Computed values

## NaGaTe2 (space group P-3m1, trigonal)
PET-OMat-S (machine-learned potential) results
mean atomic volume: 28 Å3/atom

## La2GeMoO8 (space group I-4, tetragonal), (001) in-plane biaxial strain of +1.6%
hybrid DFT (HSE06) results
computed smallest direct gap: 4.050 eV

## LaAu2Si2 (space group I4/mmm, tetragonal)
DFT-PBEsol results
density: 9.963 g/cm3
mean NN distance: 2.660 Å
unit-cell edge length a: 4.429 Å
unit-cell edge length c: 10.01 Å
mean distance between the silicon site and the 8 closest atoms: 2.811 Å
experiment: a = 4.337, c = 10.18 Å (diffraction)

## Sc4O (space group Pm-3m, cubic)
DFT-PBEsol results
softest optical mode frequency at q = 0 (negative if unstable): 213.7 cm^-1